Calculated properties

Ag3 P1 Te4 [P-43m] / PBEsol / bulk modulus B_0: 52 GPa
Ge3 S4 Te2 [C2/m] / r2SCAN+D3(BJ) / crystallographic density D_x: 4.568 g/cc / ⟨d_NN⟩: 2.485 Å / lattice parameter a: 15.55 Å / b-axis length: 3.414 Å / cell length c: 8.790 Å / β angle of the conventional unit cell: 110.4 deg
C6H8I2N2Ni [P2/c] / r2SCAN+rVV10 / crystallographic density D_x: 2.698 g/cc / ⟨d_NN⟩: 1.291 Å / lattice parameter a: 7.353 Å / b-axis length: 10.79 Å / cell length c: 7.248 Å / β angle of the conventional unit cell: 115.8 deg
Hg1 Na4 P2 [R-3m], +1.5% uniaxial strain along [0001] / r2SCAN / direction-averaged hole mass m_h (harmonic mean): 0.833 m_0 / strain energy E_s: 1.011 meV atom⁻¹ / σ_uniaxial (tensile > 0): 0.858 GPa
Ag3 Co1 Sc4 [P4/mmm] / PET-OMat-S (machine-learned potential) / volume: 19 Å³/atom
Al2 Ba1 Hf1 O6 [P4/mmm] / HSE06@PBE / calculated minimum direct band gap: 4.367 eV
C4H8N10O8 [P-1] / PET-OMat-S+D3(BJ) (machine-learned potential) (remark: doubtful: it relaxed to a cell whose proportions differ from the given one's by over 8%) / volume: 10 Å³/atom; vs expt.: volume 9.79 Å³/atom (296 K, diffraction)
CdB2O4 [I4/m] / r2SCAN / CBM effective mass: 0.58 m_0
NaCo3O2F6 [P21/c] / PBE+U / formation energy per atom: -2.1 eV/atom
YbFeIn2 [Cmcm] / MACE-MPA-0 (machine-learned potential) / formation energy per atom: -0.1 eV/atom
O6 Pb3 W1 [Fm-3m], at 3 GPa / HSE03 / calculated VBM–CBM gap: 0.8 eV
Ta3SBr7 [Cm], -3% uniaxial strain along [010] / OFR2 / calculated minimum direct band gap: 0.923 eV
pyrochlore calcium pyrotantalate / PBEsol / direction-averaged hole mass m_h (harmonic mean): 1.563 m_0
Se4 Zr5 [I4/m], +2% uniaxial strain along [110], other dimensions held / r2SCAN / ⟨d_NN⟩: 2.780 Å / shortest Se nearest-neighbour distance: 2.761 Å / longest Se–neighbour distance in the first coordination sphere: 2.892 Å
Ni8 W1 [I4/mmm], -2.4% uniaxial strain along [100] / r2SCAN / cell length c: 3.593 Å / crystallographic density D_x: 11.14 g/cc / ⟨d_NN⟩: 2.418 Å / shortest W nearest-neighbour distance: 2.437 Å / longest W–neighbour distance in the first coordination sphere: 2.504 Å / mean ε_trans: 0.739 %
BeCdHgS3 [P3m1] / MACE-MPA-0 (machine-learned potential) / formation energy per atom: -0.5 eV/atom
Ag4 Mg5 Tl1 [P4/mmm], +3% biaxial strain in the (001) plane / r2SCAN / optical reflectivity at a wavelength of 589 nm: 82.76 % / RI at 589 nm: 1.108 / extinction coefficient at 589 nm: 4.612 / RI at 193 nm: 0.540 / extinction coefficient at 193 nm: 1.368
Ca3 N1 Sb2 Sc1 [Immm], +0.5% uniaxial strain along [010] / HSE06 / calculated VBM–CBM gap: 0.4 eV
Ag1 Sb1 Se1 [Pnma], +1.6% uniaxial strain along [001], other dimensions held / r2SCAN / calculated VBM–CBM gap: 0.1 eV
Bi2 Cu3 K1 Rb2 [R-3m] / MACE-MPA-0 (machine-learned potential) / elastic tensor component C44: 6.60 GPa / Poisson's ratio ν_H in the Hill approximation: 0.354 / longitudinal sound speed in the polycrystalline material: 2.306 km/s / polycrystalline transverse sound velocity: 1.096 km/s / elastic-constant Debye temperature T_D: 115.0 K
Mo1 Nb1 S6 W1 [P3m1], -1.5% uniaxial strain along [11-20] / r2SCAN+D3(BJ) / calculated VBM–CBM gap: 0.0 eV
SiH4 (silane) [C2/c], at 2 GPa / HSE06+D3 / calculated minimum direct band gap: 7.344 eV / median energy of optical transitions: 9.821 eV
Br3 Cl2 Ge1 I1 Rb2 [P1] / PET-MAD-S 1.6 (machine-learned potential) / Hill shear modulus: 4.94 GPa / Young's modulus E in the Hill approximation: 13.14 GPa / Γ-point frequency of the computational cell's topmost phonon branch: 286.6 cm-1 / energy per atom referenced to the Cm-ordered phase with 60% unlike pairs: -0.979 meV atom⁻¹ / Poisson's ratio ν_H in the Hill approximation: 0.331 / longitudinal sound speed in the polycrystalline material: 2.257 km/s
C4H6AuF6N2P [Pa-3], -1% uniaxial strain along [110] / HSE06+D3(BJ) / calculated minimum direct band gap: 5.884 eV